PBEsol with the coupling to phonons run on AuTi2C MAX phase finished: linear specific heat coefficient = 14.04 mJ/(mol K²)
r2SCAN+rVV10 run on Ga2PbTe4 [I-4, no. 82] finished: V/N = 33 A^3/atom
r2SCAN+rVV10 run on PdHgS2 [P21/c, no. 14] finished: lowest optical phonon frequency at Γ = 46 1/cm, highest Γ-point phonon frequency including LO–TO splitting = 367 1/cm
DFT-r2SCAN run on InGa3SeS3 [P3m1], gap: own, wavelength: 589, thickness: 500 finished: calculated absorption onset relative to the band gap = 0.42 eV, calculated Kane energy at the minimum direct band gap = 2.51 eV, polarization anisotropy of the absorption onset = 1.15 eV, linear absorption coefficient at a wavelength of 589 nm = 2.18 per μm, photovoltaic efficiency limit for an absorber thickness of 500 nm = 22.8 %, n(589 nm) = 3.10
PBEsol, harmonic run on SnPtSm [Pnma, no. 62] finished: PBEsol ⟨F⟩ of Sn = 150 N/m
DFT-r2SCAN run on wurtz-stannite CZSiS finished: enthalpy of formation = -0.7 eV atom⁻¹
DFT-HSE06 run on Hg2SiTe4 [I-4, no. 82] finished: magnetization M = 0.0 μB per atom
DFT-r2SCAN run on Ti2Al5NaO12 [Pbam, no. 55] finished: enthalpy of formation = -3.2 eV atom⁻¹
DD-r2SCANH with spin-orbit coupling run on Ag2Cs3Ge2Cl9 [Cm, no. 8] finished: calculated bandgap = 3.3 eV
DFT-HSE06 run on HgTaF6 [C2/m] finished: magnetization M = 0.0 μB per atom
DFT-r2SCAN run on kesterite copper zinc tin sulphide finished: electron effective mass = 0.14 m₀
r2SCAN+rVV10 run on pyrite-type zinc diselenide finished: enthalpy of formation = -0.4 eV atom⁻¹
r2SCAN+rVV10 run on MoTeO5 [Ima2, no. 46] finished: mass density = 4.67 g/cm3, formation energy with respect to competing phases = 63 meV per atom, E_coh = 4.87 eV atom⁻¹
r2SCAN+rVV10 run on LiGeBO4 [P63, no. 173] finished: static k value = 5 [measured: LiGeBO4 (I-4): static permittivity = 6.28 (polycrystal, 97% dense, Hakki-Coleman microwave resonator)]
the Bethe-Salpeter equation (on r2SCAN's bands) run on rock-salt lithium chloride [Fm-3m, no. 225] finished: total oscillator strength of the first bright excitonic transition = 41.79 per nm³, energy of the lowest singlet exciton relative to the lowest triplet = 232.3 meV, lowest singlet exciton binding energy from the Bethe–Salpeter equation = 1.061 eV, splitting between the lowest singlet and the lowest bright exciton = 0.000 meV
DFT-r2SCAN run on Nb2O5 (diniobium pentoxide) [I41/amd, no. 141] finished: magnetization M = 0.0 μB per atom
r2SCAN+rVV10 run on Bi2PbSe4 [R-3m, no. 166] finished: lowest optic-mode frequency ω_opt,min = 30 1/cm, highest Γ-point phonon frequency including LO–TO splitting = 178 1/cm
DFT-HSE06 run on LaNbO4 [I41/amd] finished: calculated smallest direct band-gap energy Eg,dir = 5.84 eV [measured: LaNbO4 (monoclinic fergusonite, C2/c): band gap = 4.35 eV (powder, UV-vis diffuse reflectance)]
r2SCAN+rVV10 run on Li4Na2S3 [I4/mmm, no. 139] finished: magnetization M = 0.0 μB per atom
DFT-r2SCAN run on CuCaN [P42/mmc, no. 131] finished: enthalpy of formation = -0.6 eV atom⁻¹
r2SCAN+rVV10 run on SnRa3SeS3 [R3m, no. 160] finished: magnetization M = 0.0 μB per atom
Boltzmann transport at a constant relaxation time (r2SCAN's bands fitted to HSE06's, with spin-orbit coupling) run on PdCa2H4 [I4/mmm, no. 139], temperature: 600, bands: hse06 finished: Seebeck coefficient α (no doping, 600 K) = -332 uV/K
DFT-PBE run on SnAu2Y [Fm-3m, no. 225] finished: mass density = 11.38 g/cm3, formation energy with respect to competing phases = 15 meV per atom, E_coh = 4.06 eV atom⁻¹, DOS(EF) = 0.34 per eV per atom
derived from perturbation theory for the dielectric response (r2SCAN) run on ZrCuKS3 [Cmcm, no. 63] finished: largest principal refractive index = 2.95, largest principal Born effective charge of Zr = 7.74 e